Q: What does DFT-PBEsol give for orthorhombic BaHg2 (No. 74)?
A: The volume is 30 Å³/atom.

Task: estimate the WC result for rhombohedral Sn3CuNi2 (No. 167).
Answer: volume 17 Å³/atom

Task: estimate the PBEsol+D3(BJ) result for rhombohedral InGaAl5P7 (No. 160).
Answer: volume 21 Å³/atom

Task: estimate the r2SCAN+rVV10 result for trigonal Sn5S7 (No. 164) (+0.8% (0001) biaxial strain).
Answer: volume 23 Å³/atom

Task: estimate the r2SCAN+D3(BJ) result for trigonal HfZr2Se6 (No. 162) (P-31m ordered phase, 33% dissimilar pairs).
Answer: volume 25 Å³/atom

Q: What does MACE-MPA-0 (machine-learned potential) give for Au4AlGa3O8 (P1) (remark: doubtful: it relaxed to a cell whose proportions differ from the given one's by over 8%)?
A: The volume is 16 Å³/atom.

Q: What does rev-vdW-DF2 give for AsS (C2/c)?
A: The volume is 25 Å³/atom.
When it is measured, the volume is 25.07 Å³/atom (diffraction).

Q: What does r2SCAN50 give for TlCu3Se2 (C2/m) (+3% biaxial strain in the (001) plane)?
A: The volume is 21 Å³/atom.